When CuTiB [Pnma, No. 62] is calculated with r²SCAN, the magnetization M is 0.00 μ_B/atom.

We ran HSE06+D3 on β-Cu2HgI4 [I-42m] and found that its ΔH_f is -0.31 eV/atom.

We ran r²SCAN on AgRb₃Se₂ [R-3c, No. 167] and found that its ΔH_f is -1.05 eV/atom.

When Ta₂TiN₂ [R-3m, No. 166] is calculated with r²SCAN, the magnetization M is 0.00 μ_B/atom.

When NiBaO₂ [Cmcm, No. 63] (element: Ni) is calculated with PBEsol+U+V (U and V by linear response), the maximum local magnetic moment (PBEsol+U+V) is 0.00 Bohr magnetons.

We ran r²SCAN on W₃PbO₉ [Amm2, No. 38] and found that its volume per atom is 14.2 Å³/atom.

We ran r²SCAN on hexagonal MnCoGe [P63/mmc] and found that its volumetric mass density is 8.10 g/cm³, its energy relative to competing phases is 67 meV atom⁻¹, its cohesive energy E_c is 4.12 eV/atom and its total density of states (TDOS) at E_F is 0.37 per eV per atom.

We ran GGA-PBE on MgRh2Cu [Fm-3m] and found that its magnetization M is 0.00 μ_B/atom.

We ran GGA-PBE on MgFe2 [Fd-3m] and found that its magnetization M is 1.21 μ_B/atom.

We ran r²SCAN on europous carbonate (EuCO₃) [P2₁/m, No. 11] and found that its computed energy band gap is 0.74 eV.

When sodium trifluoromanganate (NaMnF₃) [P1, No. 1] is calculated with HSE, the computed E_g^dir is 4.53 eV and the volumetric mass density is 3.34 g/cm³. Experiment gives NaMnF3 (Pnma) a density of 3.492 g/cm³ (X-ray density).

When YNiGa [Pnma] is calculated with r²SCAN, the volumetric mass density is 6.75 g/cm³, the energy relative to competing phases is -30 meV atom⁻¹, the cohesive energy E_c is 4.53 eV/atom and the total density of states (TDOS) at E_F is 0.60 per eV per atom.

When Al₄Cu₃YO₁₂ [P-1, No. 2] is calculated with r²SCAN, the computed energy band gap is 0.95 eV.

When BeSrSi [P6₃/mmc, No. 194] is calculated with r²SCAN, the computed energy band gap is 0.00 eV.

When PdCdF₆ [R-3, No. 148] is calculated with r2SCAN+rVV10, the volumetric mass density is 5.31 g/cm³, the energy relative to competing phases is -73 meV atom⁻¹ and the cohesive energy E_c is 3.28 eV/atom. When PdCdF6 (R-3) is measured, the density is 5.16 g/cm³ (LiSbF6 type, X-ray).

When LaB₂O₄Cl [P-1, No. 2] is calculated with GGA-PBE, the ΔH_f is -2.71 eV/atom.

We ran r²SCAN on SnBa₂ [P6₃/mmc, No. 194] and found that its volume per atom is 41.9 Å³/atom.

When bismuth orthoborate (BiBO₃) [Pna2₁, No. 33] is calculated with r2SCAN+rVV10, the volumetric mass density is 7.54 g/cm³, the energy relative to competing phases is 50 meV atom⁻¹ and the cohesive energy E_c is 5.47 eV/atom.

When IrF3 [R-3c] (no spin) is calculated with r²SCAN, the volume per atom is 12.1 Å³/atom. In the lab, IrF3 (R-3c) shows a volume of 12.13 Å³/atom (diffraction).

When Lu4Co4Al3 [Pm] is calculated with r²SCAN, the largest atomic magnetic moment is 1.01 Bohr magnetons, the magnetization is 0.00 T and the modulus of the electron spin polarization P(E_F) is 0.0 %.

When scandium oxide bromide (ScOBr) [Pmmn, No. 59] is calculated with diffusion Monte Carlo on cohesion (with LDA's fixed nodes, against r2SCAN+rVV10), the change in cohesive energy on going from DFT to diffusion QMC is -0.31 eV/atom.

We ran r2SCANh on CdMgSrP₂ [P3m1, No. 156] and found that its computed E_g^dir is 2.08 eV and its volumetric mass density is 4.05 g/cm³.

We ran r²SCAN on In₅IrLa [P4/mmm, No. 123] (NM calculation) and found that its modulus of elasticity in shear is 42.9 GPa and its Young's modulus of elasticity is 109 GPa.

When CoRbGe₂O₆ [C2/c, No. 15] is calculated with HSE, the computed E_g^dir is 3.24 eV.

We ran r²SCAN on PdBa₂F₆ [Cmce, No. 64] and found that its ΔH_f is -3.27 eV/atom.

When Ni₅Fe [P6₃22, No. 182] is calculated with r²SCAN, the largest atomic magnetic moment is 3.11 Bohr magnetons, the magnetization is 1.18 T, the modulus of the electron spin polarization P(E_F) is 63 % and the magnetic energy difference ΔE = E_other − E_FM (lowest-energy other order) is 50.2 meV per magnetic atom.

When Cs₂P₄O₁₁ [C2, No. 5] is calculated with r²SCAN, the volumetric mass density is 3.19 g/cm³ and the cohesive energy E_c is 5.04 eV/atom.

When CuBS₂ [C222, No. 21] is calculated with r2SCANh, the computed E_g^dir is 2.72 eV, the volumetric mass density is 4.09 g/cm³ and the energy relative to competing phases is 27 meV atom⁻¹. As measured, CuBS2 (I-42d) has a band gap of 3.61 eV (powder, UV-Vis diffuse reflectance).

When Cs2Mn3S4 [Ibam] is calculated with PBEsol+DMFT at 600 K, the proportion of states on the magnetic ions at that gap's poorer edge is 45 %.

When CaCuF4 [I4/mcm] is calculated with constrained RPA (on PBEsol's bands without spin), the energy cost of moving an electron between two ions divided by the hopping broadening of its orbitals is 17.32, the cRPA U/W ratio of the frontier d bands is 14.03 and the partially screened Coulomb interaction U of the frontier d bands (cRPA) is 5.9 eV.

When ScVIr2 [I4/mmm] is calculated with GGA-PBE, the ΔH_f is -0.54 eV/atom.

When BeLi₃H₅ [I4/mcm, No. 140] is calculated with r²SCAN, the computed energy band gap is 4.32 eV.